At the MACE-MPA-0 (machine-learned potential) level, 15R-CSi (R3m) (biaxially strained by -0.8% in the (11-20) plane) shows an energy relative to the unstrained cell of 2.211 meV/atom and a mean in-plane stress, positive in tension of -4.241 GPa.
At the HSE06 hybrid DFT level, orthorhombic AlLaO8Ta2 (Cmmm) shows a density of 7.297 g/cm³, a mean distance to the nearest neighbour of 1.971 Å, a lattice constant a of 6.534 Å, a lattice constant b of 7.161 Å, a lattice constant c of 6.379 Å and a mean distance from the La site to its 6 nearest neighbours of 2.340 Å.
At the HSE03 level, hexagonal GePdTi (P-62m) shows a calculated band gap of 0.00 eV.
At the B3LYP+SOC level, tetragonal ordered Mg0.25Cd0.5Hg0.25S (I-42m) (biaxially strained by -1% in the (001) plane) shows a calculated smallest direct gap of 2.449 eV.
According to TASK, triclinic ordered AgSn0.5Ge0.5As (P1) has a density of states within about 0.2 eV of the Fermi level of 0.143 states/eV per atom.
According to DFT (PBEsol), cubic perovskite BaNbO3 (Pm-3m) has a bulk modulus of 187 GPa.
According to HSE03, monoclinic ordered SrLuCuSe1.5S1.5 (Cm) has a bulk modulus of 55 GPa.
According to r2SCAN+D3(BJ), rhombohedral Al2As4In5Sb3 (R3m) has a formation energy of -0.29 eV/atom.
At the WC level, tetragonal AgGaPt2 (I4/mmm) (using the MgPt2Ga cell parameters) shows a density of states within about 0.2 eV of the Fermi level of 0.256 states/eV per atom, a mean Fermi velocity of 9.763 10⁵ m/s, a Drude plasma energy (mean over directions) of 6.958 eV, a Drude plasma energy (in the basal plane) of 6.160 eV, a Drude plasma energy (along c) of 8.328 eV and a resistivity times mean free path, ρλ (mean over directions) of 10.82 10⁻¹⁶ Ω m².
At the HISS+SOC level, tetragonal ordered In0.75Al0.25P (I-42m) (biaxially strained by -2.4% in the (100) plane) shows a calculated band gap of 2.43 eV. Experiment gives In0.75Al0.25P (alloy, P63mc) a band gap of 2.05 eV (nanostructure, 300 K, cathodoluminescence).
At the r2SCAN meta-GGA level, cubic Ni4ScZn (F-43m) shows a formation energy of -0.39 eV/atom.
At the GFN1-xTB (tight binding) level, tetragonal Ag4I5Na (I4/mmm) shows a hole mass (harmonic mean over directions) of 0.503 m_e, a shear modulus (Hill average) of 16.43 GPa, a Young's modulus (Hill average) of 44.46 GPa, an elastic constant C11 of 69.38 GPa and an elastic constant C12 of 47.65 GPa.
At the r2SCAN meta-GGA level, orthorhombic Pd2Pt (Cmcm) (uniaxial strain ε = -4.5% along [001]) shows a volume of 15.0 Å³/atom.
At the SevenNet-l3i5 (machine-learned potential) level, tetragonal Br5Cs2Ni (I4mm) shows a shear modulus (Hill average) of 3.99 GPa, a Young's modulus (Hill average) of 10.64 GPa, an elastic constant C11 of 15.63 GPa, an elastic constant C12 of 6.80 GPa, an elastic constant C13 of 9.02 GPa and an elastic constant C33 of 15.28 GPa.
At the SCAN level, trigonal AuPd2SbSn (P3m1) shows a density of states within about 0.2 eV of the Fermi level of 0.374 states/eV per atom.
At the DFT-LDA level, Cs4TlCl5 (I4) (remark: doubtful) shows a hole mass (harmonic mean over directions) of 1.607 m_e.